Simulation summary

monoclinic SnSrGeO₅ (C2/c, #15), wavelength: 589 | HSE06 with independent particles, at long wavelengths | n(0) (HSE06, IPA): 1.77 | static-limit birefringence Δn(0) at the HSE06 independent-particle level: 0.035
orthorhombic perovskite calcium titanate, wavelength: 589 | HSE06 with independent particles, at long wavelengths | n(0) (HSE06, IPA): 2.15 | static-limit birefringence Δn(0) at the HSE06 independent-particle level: 0.003 [experiment: refractive index 2.34 (perovskite, natural mineral), size of the birefringence 0.017 (perovskite, at 589 nm)]
YCu3Te3 (R-3), wavelength: 160 | HSE06 with independent particles, at long wavelengths | n(0) (HSE06, IPA): 3.13 | static-limit birefringence Δn(0) at the HSE06 independent-particle level: 0.117
wurtzite magnesium telluride, wavelength: 193 | HSE06 with independent particles, at long wavelengths | n(0) (HSE06, IPA): 2.24 | static-limit birefringence Δn(0) at the HSE06 independent-particle level: 0.018
tetragonal Sr₈Sb₄OF₂ (I4/mmm, #139), wavelength: 193 | HSE06 with independent particles, at long wavelengths | n(0) (HSE06, IPA): 2.69 | static-limit birefringence Δn(0) at the HSE06 independent-particle level: 0.060
alpha-gallium oxide (R3̄c, #167), wavelength: 589 | HSE06 with independent particles, at long wavelengths | n(0) (HSE06, IPA): 1.89 | static-limit birefringence Δn(0) at the HSE06 independent-particle level: 0.025 [experiment: Ga2O3 (R-3c): refractive index 2.01 (film, 269 nm, at 633 nm, spectroscopic ellipsometry)]
MgCdO2 (Pna21), wavelength: 193 | HSE06 with independent particles, at long wavelengths | n(0) (HSE06, IPA): 1.82 | static-limit birefringence Δn(0) at the HSE06 independent-particle level: 0.022
GaVO4 (Cmcm), wavelength: 193 | HSE06 with independent particles, at long wavelengths | n(0) (HSE06, IPA): 2.01 | static-limit birefringence Δn(0) at the HSE06 independent-particle level: 0.092
monoclinic Fe₃Li₂F₈ (C2/m, #12), wavelength: 193 | HSE06 with independent particles, at long wavelengths | n(0) (HSE06, IPA): 1.46 | static-limit birefringence Δn(0) at the HSE06 independent-particle level: 0.057
orthorhombic tantalum pentoxide (Pmmn, #59), wavelength: 589 | HSE06 with independent particles, at long wavelengths | n(0) (HSE06, IPA): 2.02 | static-limit birefringence Δn(0) at the HSE06 independent-particle level: 0.234 [experiment: Ta2O5 (phase not stated): refractive index 2.28 (at 400 nm)]
Ca3SnSe4 (R-3m), wavelength: 193 | HSE06 with independent particles, at long wavelengths | n(0) (HSE06, IPA): 2.58 | static-limit birefringence Δn(0) at the HSE06 independent-particle level: 0.009
orthorhombic calcium azide (Fddd, #70), wavelength: 589 | HSE06 with independent particles, at long wavelengths | n(0) (HSE06, IPA): 1.87 | static-limit birefringence Δn(0) at the HSE06 independent-particle level: 0.628
rhombohedral calcium zirconium borate (R3̄, #148), wavelength: 589 | HSE06 with independent particles, at long wavelengths | n(0) (HSE06, IPA): 1.74 | static-limit birefringence Δn(0) at the HSE06 independent-particle level: 0.067
TiGeO4 (Cmmm), wavelength: 589 | HSE06 with independent particles, at long wavelengths | n(0) (HSE06, IPA): 2.13 | static-limit birefringence Δn(0) at the HSE06 independent-particle level: 0.147
rhombohedral LaScB₂O₆ (R3̄, #148), wavelength: 589 | HSE06 with independent particles, at long wavelengths | n(0) (HSE06, IPA): 1.77 | static-limit birefringence Δn(0) at the HSE06 independent-particle level: 0.057
CrVO4-type titanium(III) phosphate (Cmcm, #63), wavelength: 193 | HSE06 with independent particles, at long wavelengths | n(0) (HSE06, IPA): 1.79 | static-limit birefringence Δn(0) at the HSE06 independent-particle level: 0.104
tetragonal MnCuBr₄ (I4̄, #82), wavelength: 270 | HSE06 with independent particles, at long wavelengths | n(0) (HSE06, IPA): 1.93 | static-limit birefringence Δn(0) at the HSE06 independent-particle level: 0.153
Cs2KMoF6 (Fm-3m), wavelength: 165 | HSE06 with independent particles, at long wavelengths | n(0) (HSE06, IPA): 1.52 | static-limit birefringence Δn(0) at the HSE06 independent-particle level: 0.000